Computed values

Task: estimate the rev-vdW-DF2 result for a neutral Te-on-Mo antisite (next to 4 S and 2 Te) in Mo4S4SeTe3 in Cm (24-atom cell, from the pure elements).
Answer: defect formation enthalpy ΔH_f 4.9 eV

In the lab, Cu2CdSnSe4 (I-42m) shows a band gap of 0.89 eV.
Q: What does hybrid DFT (HSE06) give for stannite Cu2CdSnSe4 in No. 121 (remark: doubtful)?
A: The calculated largest spacing between adjacent energy levels near the Fermi level is 0.682 eV.

Q: What does DFT-PBEsol give for Te(As) (site 1 of 5) in In5GaAs5Sb in No. 8 (1 out of 15) (remark: doubtful)?
A: The substitution energy E_sub is 0.2 eV.

Q: What does SCAN+rVV10 give for ICl in No. 8?
A: The calculated largest spacing between adjacent energy levels near the Fermi level is 2.268 eV and the calculated HOMO-LUMO gap is 2.268 eV.

Task: estimate the hybrid DFT (HSE06) result for the (100) surface of InGa2As2Sb in No. 119 (slab thickness = 4.2 Å).
Answer: calculated band gap 1.5 eV

Q: What does rVV10 give for Sn2Pt3S2Se8 in No. 156?
A: The D(E) averaged from about 0.4 eV below to about 0.4 eV above E_F is 0.219 states/eV per atom.

Task: estimate the r2SCAN+SOC result for the (100) surface of SrZn3 in No. 59 (slab thickness = 10.7 Å).
Answer: D(E) averaged from about 0.2 eV below to about 0.2 eV above E_F 0.472 states/eV per atom

Task: estimate the DFT (r2SCAN) result for Sb4SiSe4S4 in No. 44.
Answer: V/N 28 A^3/atom

When bulk LaPt (Cmcm) is measured, the band gap is 0 eV (a metal, no gap).
Task: estimate the DFT (r2SCAN) result for the (110) surface of LaPt in Fm-3m (16.8 Å film).
Answer: calculated band gap 0.0 eV

Q: What does DFT (r2SCAN) give for neutral v(Al) (6-fold site) in Sr5Al5Sn in No. 187 (44 atoms per supercell)?
A: The average outward relaxation of the first-neighbor shell around the defect is 0.008 Å and the largest displacement magnitude among host-lattice atoms is 0.367 Å.

Q: What does rVV10 give for P(Te) (site 6 of 7) in Zr3TiSeTe7 in No. 156 (1 out of 21)?
A: The substitution energy E_sub is 0.5 eV.

Task: estimate the DFT-PBEsol result for neutral H(i) in RbHS in No. 11 (36 atoms per supercell).
Answer: largest displacement magnitude among host-lattice atoms 1.162 Å

Task: estimate the r2SCAN+D3(BJ) result for ordered GaSe0.5S0.5 in No. 160.
Answer: calculated largest spacing between adjacent energy levels near the Fermi level 1.673 eV and calculated HOMO-LUMO gap 1.673 eV

Q: What does HSE12 give for TaMn2Si in Fm-3m (remark: doubtful: the cells may be in different spin or electronic states, so their differences needn't come from the stated change)?
A: The D(E) averaged from about 0.4 eV below to about 0.4 eV above E_F is 0.390 states/eV per atom and the largest atomic spin magnetic moment is 0.818 Bohr magnetons.

Q: What does DFT (r2SCAN) give for a neutral Al vacancy (site 3 of 3) in Ni6GaAl5 in Cmmm (36-atom cell)?
A: The D(E) averaged from about 0.4 eV below to about 0.4 eV above E_F is 0.491 states/eV per atom.

Q: What does DFT (r2SCAN) give for Au substituting for Nb in D022 NbAl3 in I4/mmm (1 in 9)?
A: The D(E) averaged from about 0.4 eV below to about 0.4 eV above E_F is 0.196 states/eV per atom.